DFT results

| Crystal | Symmetry | Case | measured | Functional | Remark | Theoretical band-gap energy [eV] |
|---|---|---|---|---|---|---|
| AlAuBaGe₂ | I4mm, No. 107 | - | - | HSE06 | - | 0.0 |
| YPt3Ga4 | P4/mmm | - | - | HSE06 | - | 0.0 |
| Mn2CoSn | F-43m | +1% biaxial strain in the (111) plane | - | PBEsol | doubtful | 0.0 |
| AlW₂C | P6₃/mmc, No. 194 | -2.25% isotropic strain within the (101̄0) plane | - | r2SCAN | - | 0.0 |
| AlBNP | P3m1 | +1.5% biaxial strain in the (0001) plane, other dimensions held | - | HSE06 | - | 2.2 |
| Rh2O3(II)-type gallia | - | -0.5% isotropic strain within the (010) plane | unstrained Ga2O3 (C2/m): band gap = 4.9 eV (bulk) | HSE06 | - | 4.4 |
| V₂W₂Si₃Ge | Pm, No. 6 | lattice fixed to that of W₂Ti₂Si₃Ge | - | HISS | - | 0.0 |
| PdAl2 | Fm-3m | +2.25% shear strain between [110] and [001] | - | HSE06 | - | 0.0 |
| Ga₂InTe₂Se | Cm, No. 8 | under biaxial strain of +3% in the (001) plane, other dimensions fixed | - | HSE06+D3(BJ) | - | 1.5 |
| Al₂Se₃ (aluminium selenide) | Imm2, No. 44 | - | Al2Se3 (defect wurtzite, P63mc): band gap = 3.1 eV (300 K) | HSE06 | - | 2.5 |
| Hg₂Cd₂MgTe₅ | R3m, No. 160 | under biaxial strain of +2% in the (0001) plane, other dimensions fixed | - | HSE06 | - | 0.7 |
| Si₅GeSn₄ | R3m, No. 160 | external pressure of 2 GPa | - | r2SCAN-L | - | 0.0 |
| HfNbS2Te2 | P3m1 | - | - | HSE06 | - | 0.0 |
| GaIn | P4/mmm, No. 123 | - | - | WC | - | 0.0 |
| ScSbO₄ | Cmmm, No. 65 | [010] axis strained uniaxially by -1.6% | - | HSE06 | - | 3.4 |
| Ti₃TaC₂ | Pm, No. 6 | lattice fixed to that of HfTi₃C₂ | - | HSEsol | - | 0.0 |
| MgAs₄ | P2₁/c, No. 14 | - | - | r2SCANh | - | 0.8 |
| CuPb₂O₂F₂ | I4/mmm, No. 139 | lattice fixed to that of Ba₂CuO₂F₂ | - | HSE06 | - | 0.0 |
| ScFe₂MoN | P4/mmm, No. 123 | - | - | HSE06 | not the ground state | 0.0 |
| NaScTe₂ | P4̄2₁m, No. 113 | - | NaScTe2 (R-3m): band gap = 1.2 eV (powder, optical absorption) | evGW@r2SCAN | - | 2.2 |
| MnNa₃H₆ | R3̄, No. 148 | under biaxial strain of -3.6% in the (112̄0) plane, other dimensions fixed | - | HSEsol | - | 2.3 |
| InBSb₂ | P4̄m2, No. 115 | - | - | TM | - | 0.0 |
| Sn₂ZnMg₃O₈ | R3̄m, No. 166 | - | - | HSE06 | - | 3.1 |
| orthorhombic perovskite lanthanum gallium oxide | - | under biaxial strain of +1.5% in the (001) plane, other dimensions fixed | unstrained LaGaO3 (orthorhombic perovskite, Pnma): band gap = 4.4 eV | HSE06 | - | 5.1 |
| Al₂Ni | P6̄2m, No. 189 | - | - | MS-B86bl | - | 0.0 |
| W2RhC | P63/mmc | - | - | HSE06 | - | 0.0 |
| Hf₂GeAs₃ | P4̄m2, No. 115 | - | - | HISS | - | 0.0 |
| MgZnSn2As4 | I-4 | +2% biaxial strain in the (100) plane | - | LDA | - | 0.0 |
| Nb2TiSiC4 | P3m1 | +2.4% uniaxial strain along [11-20] | - | r2SCAN | - | 0.0 |
| CsBrF2 | Pnnm | +1.5% biaxial strain in the (010) plane | - | GW (G₀W₀@HSE06) | - | 8.1 |
| IrAl₂ | C2/m, No. 12 | - | - | AM05 | - | 0.0 |
| Mg4P2O | I4/mmm | - | - | r2SCANh | - | 2.5 |